First-principles data

We ran MACE-MPA-0 (machine-learned potential) on Ta2Nb3N5 [C2/m] and found that its volume per atom is 11.3 Å^3/atom. We ran PET-OMat-S (machine-learned potential) on LiAgTa2O6 [R32] (+3% biaxial strain in the (0001) plane) and found that its volume per atom is 12.2 Å^3/atom. We ran PET-MAD-S 1.6 (machine-learned potential) on ordered CuIn0.5Ga0.5O2 [P2/m] (-3% uniaxial strain along [100]) and found that its volume per atom is 12.0 Å^3/atom. When wurtzite Si0.5Ge0.5 [P6_3mc] is calculated with PBE, the volume per atom is 22.1 Å^3/atom. When ordered Zr0.5Ti0.5PdSi2 [Pm] (-1% biaxial strain in the (100) plane) is calculated with PBEsol, the volume per atom is 15.3 Å^3/atom. We ran GFN1-xTB (tight binding) on ordered Hf0.25Zr0.75Se2 [P-3m1] (+1.5% biaxial strain in the (0001) plane) (remark: doubtful: it relaxed to a cell whose proportions differ from the given one's by over 8%) and found that its volume per atom is 25.2 Å^3/atom. We ran PBE on Ca4BiAs [I4mm] (at 0.5 GPa) and found that its volume per atom is 30.8 Å^3/atom. When Si4CSn3 [Pm] is calculated with PET-MAD-S 1.6 (machine-learned potential), the volume per atom is 21.9 Å^3/atom. We ran SevenNet-l3i5 (machine-learned potential) on ordered Ta0.25Nb0.75Co2 [R3m] and found that its volume per atom is 12.8 Å^3/atom. We ran PBE+D3(BJ) on ordered InSe0.5S0.5 [P3m1] (at 6 GPa) and found that its volume per atom is 24.2 Å^3/atom. We ran rev-vdW-DF2 on HfMoNbSe6 [P3m1] and found that its volume per atom is 22.0 Å^3/atom. When carbon [Ia-3] (-1.2% biaxial strain in the (110) plane) is calculated with r2SCAN, the volume per atom is 5.5 Å^3/atom. As measured, unstrained C (Fd-3m) has a volume of 5.67 Å³/atom (303 K, diffraction).